Compound  Space group  Case  experiment  Theory  Remark  Result
B6NP4As  P3m1  -  -  LDA  -  computed band gap 0.27 eV
Hf3Cr2C2N3  R3m  -  -  r2SCAN  doubtful: it includes the strain energy of another functional's geometry  formation energy -1.14 eV/atom
PbSnMg2Se4  R3m  -  -  PBEsol  -  formation energy -0.84 eV/atom
In4BNP4  R3m  -  -  PBEsol  -  formation energy 0.09 eV/atom
Ag7In  Fmmm  -  -  HSE06  -  lowest optical phonon at the zone centre (negative if imaginary) 67.63 cm⁻¹
Pd3Au2Al  Cmmm  -3% biaxial strain in the (001) plane, other dimensions held  -  r2SCAN  -  computed band gap 0.00 eV
HgZn3S4  R3m  -  -  DD-r²SCANH  -  computed smallest direct gap 2.163 eV
orthorhombic-I zirconium oxide  -  (001)-plane biaxial strain: -0.8%  unstrained ZrO2 (P21/c): volume 11.70 Å³/atom (diffraction)  r2SCAN  -  volume 11.2 Å³/atom
ScPd2Sb  P63/mmc  -  -  r2SCAN  -  volume 18.6 Å³/atom
Hf2ZrTiO8  P-42m  (001)-plane biaxial strain: +1%  -  r²SCANh  -  computed band gap 4.77 eV
Mn5SeTe4  I-4m2  spins alternating (110) planes  -  r2SCAN  -  magnetic moment 0.00 μB/atom
CaBi2TiO6  R3  -  -  HSE06  -  onset of strong absorption (10 per μm) 4.098 eV; reflectance at 589 nm 17.14 %; refractive index at 589 nm 2.413; extinction coefficient at 589 nm 0.000; refractive index at 193 nm 2.406; extinction coefficient at 193 nm 1.429
NaLaTl2I6  R3  -  -  vdW-DF-C09  doubtful: it relaxed to a cell whose proportions differ from the given one's by over 8%  computed band gap 2.96 eV
FeCo6Ge  P-6m2  -  -  PET-OMat-S (machine-learned potential)  -  volume 11.0 Å³/atom
C18H14O2Se2  P-1  (010)-plane biaxial strain: -0.75%  -  rVV10  doubtful  electron effective mass 1.03 m_e
YHf2Al4  I4/mmm  -  -  PBEsol  -  formation energy -0.40 eV/atom